Simulation summary

[mTASK] SmAg2Ge2 (I4/mmm): net moment = 1.14 μB per atom
[r2SCAN+SOC] BaCrS2 (P4/nmm), (001) plane strained biaxially by -3%: net moment = 1.00 μB per atom
[DFT-PBEsol] Cu2CrGeSe4 (I-42m): net moment = 0.48 μB per atom
[DFT-PBEsol] CrPdP (P-62m), ferromagnetic alignment: net moment = 1.00 μB per atom
[DFT-HSE06] Cs2CrClBr5 (I4mm), (001) plane strained biaxially by -1.2%: net moment = 0.22 μB per atom
[DFT-r2SCAN] Ni2Si (dinickel silicide) (P6_3/mmc), cell parameters taken from Pd2Si: net moment = 0.05 μB per atom
[DFT (LDA)] Cu5Co3PtNi (P4mm): net moment = 0.52 μB per atom
[N12] Co2B (dicobalt boride) (I4/mcm), (001)-layered antiferromagnetic order: net moment = 0.00 μB per atom [experimental value: Co2B (I4/mcm): saturation moment per atom 0.5222 μB (single crystal, easy-axis spontaneous magnetization from Arrott-Belov plots)]
[rev-vdW-DF2] V4ZrS10 (P-3m1), (0001) plane strained biaxially by -1%: net moment = 0.15 μB per atom
[DFT-HSE06] Li2BaCrO4 (I-42m): net moment = 0.25 μB per atom
[DFT-r2SCAN] IrCu (Pm-3m): net moment = 0.48 μB per atom
[DFT-PBEsol] Fe5Pb (P-3m1): net moment = 1.94 μB per atom